Computed values

crystal  symmetry  experimental value  method  formation energy per atom [eV atom⁻¹]
bixbyite In<sub>2</sub>O<sub>3</sub>  Ia-3  formation enthalpy -927.4 kJ/mol (298 K)  MACE-MPA-0 (a learned potential that was trained on PBE), at its own relaxed structure and not DFT's  -1.53
monoclinic Rb<sub>4</sub>GeP<sub>4</sub>S<sub>12</sub>  C2/c  -  r²SCAN+D4  -0.80
VMoO5  P4/n  -  MS2  -2.19
β′-AgMg  -  formation enthalpy -37 kJ/mol  GGA-PBE  -0.25
Heusler alloy TiRu<sub>2</sub>Ge  -  -  r²SCAN+D3  -0.80
NdPO4  P21/c  formation enthalpy -1965 kJ/mol, or -3.394 eV/atom (monazite, powder, 298.15 K, high temperature drop solution calorimetry)  GGA-PBEsol  -3.06
monoclinic cesium cadmium indium telluride CsCdInTe<sub>3</sub>  C2/c  -  GGA-PBEsol  -0.60
cubic lanthanum iron antimonide LaFe<sub>4</sub>Sb<sub>12</sub>  Im-3  -  r²SCAN, corrected for spin-orbit coupling  -0.14
Sr5Nb4O15  P-3c1  -  r²SCANh  -3.22
rock-salt NaBr  Fm-3m  formation enthalpy -361 kJ/mol (compiled standard enthalpy)  HSE  -1.72
monoclinic NaH<sub>3</sub>Se<sub>2</sub>O<sub>6</sub>  P2<sub>1</sub>/c  formation enthalpy -1316.6 kJ/mol (single crystal, 298.15 K, solution/reaction calorimetry)  revTPSS  -0.94
AuCd-type PtMo  -  -  GGA-PBEsol  -0.36
Heusler Pd2TiSn  Fm-3m  -  PET-MAD (a learned potential that was trained on r²SCAN), at its own relaxed structure and not DFT's  -0.61
chalcopyrite CuTlSe<sub>2</sub>  -  formation enthalpy -97.91 kJ/mol (298 K, EMF with Cu4RbCl3I2 solid electrolyte)  MS2  -0.16
high-temperature Ru<sub>2</sub>Ge<sub>3</sub>  -  -  r²SCAN+D4  -0.34
orthorhombic intermetallic CaBi<sub>2</sub>  Cmcm  -  optB86b-vdW  -0.60